{"compound": "B2 RuAl", "method": "PET-OMat-S (machine-learned potential)", "remark": "without LO-TO splitting", "highest Γ-point phonon frequency [cm^-1]": 305}
{"compound": "trigonal Al3N2As", "space_group": "P3m1", "method": "DFT-PBEsol", "ρ × λ parallel to the c axis [10⁻¹⁶ Ω m²]": 24.09}
{"compound": "tetragonal VSb2", "space_group": "I4/mcm", "method": "DFT-PBEsol", "atomic volume [Å^3/atom]": 19.5, "measured": "volume = 20.18 Å³/atom (293 K, diffraction)"}
{"compound": "cubic AuGa2", "space_group": "Fm-3m", "system": "-1.5% uniaxial strain along [001]", "method": "PBE+D4", "atomic volume [Å^3/atom]": 18.9, "measured": "unstrained AuGa2 (Fm-3m): volume = 18.57 Å³/atom (diffraction)"}
{"compound": "AlNi", "space_group": "R-3m", "method": "DFT-PBEsol", "C13 [GPa]": 92.38, "C33 [GPa]": 352.1, "C44 [GPa]": 68.91, "Poisson's ratio νH in the Hill approximation": 0.313, "vL (polycrystal) [km/s]": 6.474, "transverse elastic wave velocity in the polycrystal [km/s]": 3.379, "measured": "AlNi (Pm-3m): Poisson's ratio = 0.313 (298 K)"}
{"compound": "O3-NaRhO2", "system": "-1.5% biaxial strain in the (0001) plane", "method": "revPBE", "harmonic mean of the directional hole effective masses [m_e]": 3.847, "strain energy per atom [meV/atom]": 4.682, "average in-plane normal stress (+ tensile, − compressive) [GPa]": -4.227}
{"compound": "ScInN2", "space_group": "R-3m", "system": "+1.8% shear strain between [0001] and [1-100]", "method": "DFT-PBEsol", "calculated minimum direct band gap [eV]": 2.593}
{"compound": "Ta3VC4", "space_group": "Cmmm", "method": "DFT-PBEsol", "crystal density [g/cm³]": 12.73, "mean nearest-neighbour distance [angstrom]": 2.171, "a-axis length [angstrom]": 6.174, "b [angstrom]": 8.742, "lattice parameter c [angstrom]": 3.103, "mean distance between the vanadium site and the 6 closest atoms [angstrom]": 2.158}
{"compound": "orthorhombic B2AlN3", "space_group": "Imm2", "method": "DFT-PBEsol", "crystal density [g/cm³]": 3.461, "mean nearest-neighbour distance [angstrom]": 1.614, "a-axis length [angstrom]": 2.716, "b [angstrom]": 8.175, "lattice parameter c [angstrom]": 3.916, "mean distance between the boron site and the 4 closest atoms [angstrom]": 1.602}
{"compound": "tetragonal Nb2W2C3", "space_group": "I4/mmm", "method": "DFT-r2SCAN", "frequency of the lowest Γ-point optical mode (negative values denote imaginary frequencies) [cm^-1]": 93.49}
{"compound": "tetragonal TiTaNbC3", "space_group": "I4mm", "method": "PET-OMAD-S (machine-learned potential)", "formation energy [eV/atom]": -0.80}
{"compound": "hexagonal SiC", "space_group": "P-6m2", "method": "PET-OMAD-S (machine-learned potential)", "formation energy [eV/atom]": 1.03, "measured": "SiC (β, F-43m): formation enthalpy = -65 kJ/mol (298.15 K)"}
{"compound": "α-AlH3", "system": "-1% biaxial strain in the (10-10) plane", "method": "DFT-PBEsol", "atomic volume [Å^3/atom]": 7.7, "measured": "unstrained AlH3 (Pnnm): volume = 9.52 Å³/atom (293 K, diffraction)"}
{"compound": "argutite (GeO2)", "system": "+4.5% biaxial strain in the (100) plane", "method": "PBE0@PBE", "calculated bandgap energy [eV]": 3.21, "measured": "unstrained GeO2 (rutile, P42/mnm): band gap = 4.68 eV"}
{"compound": "tetragonal TaWMo", "space_group": "I4mm", "method": "DFT-PBEsol", "ab-plane ρ × λ [10⁻¹⁶ Ω m²]": 8.839, "ρ × λ parallel to the c axis [10⁻¹⁶ Ω m²]": 10.51}
{"compound": "rhombohedral ordered Sc0.5Ga0.5N", "space_group": "R3m", "method": "PET-OMat-S+D3(BJ) (machine-learned potential)", "atomic volume [Å^3/atom]": 13.0}